Simulation summary

## VS2N3Br2 in P-1, No. 2, neutral v_S (site 1 of 2), 32-atom supercell
r²SCAN results
total magnetic moment per cell: 2 Bohr magnetons

## ZrHf3Pb2Ba2O12 in P-4m2, No. 115
PBEsol results
frequency of the highest optical mode at Γ in the computed cell: 825.8 cm-1

## BaPd6Sb4 in P-6m2, Sn substituting for Sb (9-fold site), 1 in 12
HSE06 results
substitution energy: -0.1 eV

## Sb3AsSe6 in P21/m, No. 11, Sn_As, site fraction 1/4
r²SCAN+D3(BJ) results
calculated largest energy gap near the Fermi level: 0.447 eV
calculated gap between the highest occupied and lowest unoccupied levels: 0.000 eV

## BiTlSSe in R3m, No. 160, Pt_Tl, site fraction 1/7
r²SCAN results
calculated largest energy gap near the Fermi level: 0.647 eV
calculated gap between the highest occupied and lowest unoccupied levels: 0.000 eV
experiment: undoped BiTlSSe (trigonal layered, hexagonal setting, S/Se disordered, R-3m): band gap 0.03 eV (2 K, infrared magneto-transmission)

## In2AuBaSi in I4mm, No. 107
PET-MAD-S 1.6 (machine-learned potential) results
elastic stiffness coefficient c44: 37.65 GPa
Poisson's ratio (Hill): 0.280
longitudinal wave speed cL in a polycrystal: 3.551 km/s
isotropic aggregate VS: 1.964 km/s
Debye temperature derived from elastic moduli: 222.3 K

## TiCoInS3 in P21/m, No. 11, neutral In_Co, 36-atom supercell
PBEsol results
density of states N(E) averaged over approximately EF ± 0.4 eV: 0.474 states/eV per atom
spin polarization near EF: -15.18 %
total magnetic moment per cell: 4.369 Bohr magnetons
maximum site-projected spin moment: 0.802 Bohr magnetons

## InNaP in C2/m, No. 12, Ge_P, site fraction 1/12
AM05 results
remark: doubtful: it includes the strain energy of another functional's geometry
substitution energy: 1.0 eV